Crystal, Space group, System, Method, Remark, Result, measured
CeIr₂P₂, P4/nmm, -, PBEsol, -, a-axis length 4.113 Å; lattice constant c 9.533 Å; D_calc 12.08 g/cm³; mean nearest-neighbour (NN) spacing 2.508 Å; shortest interatomic distance 2.329 Å, -
Si4C3Ge, P-43m, "B substituting for C, 1 in 12", PBE, -, DOS within ~0.4 eV of E_F 0.176 states/eV per atom, -
ordered Ga₀.₇₅Al₀.₂₅N, P-43m, "neutral aluminum monovacancy (VAl), 32-atom cell", PBEsol, -, net spin magnetization integrated over the cell 3 Bohr magnetons; maximum local spin moment 0.420 Bohr magnetons, -
alpha-cadmium diphosphide, -, "neutral lithium in an interstitial position (Liᵢ), 24-atom cell", SCAN, "doubtful: the k-points may have missed a band edge, or a crossing of bands", calculated maximum gap around the Fermi energy 1.635 eV; calculated ε(lowest unoccupied) − ε(highest occupied) 0.000 eV, "undoped CdP2 (P43212): band gap = 2.02 eV (single crystal, 293 K)"
manganese monoselenide, C2/m, "neutral selenium self-interstitial (Seᵢ), under +2% of biaxial strain in the (11-20) plane, 36-atom cell", PBEsol, -, maximum local spin moment 4.045 Bohr magnetons, -
VTaC2, P4/mmm, -, r²SCAN+D3(BJ)+SOC, -, DOS within ~0.4 eV of E_F 0.488 states/eV per atom, -
Pd₃Ag (100), I4/mmm, 5.8 Å film, PBEsol, -, DOS within ~0.2 eV of E_F 1.274 states/eV per atom, -
L10 NiFe (101), P4/mmm, 12.1 Å film, PBEsol, -, net magnetization 1.6 Bohr magnetons per atom, -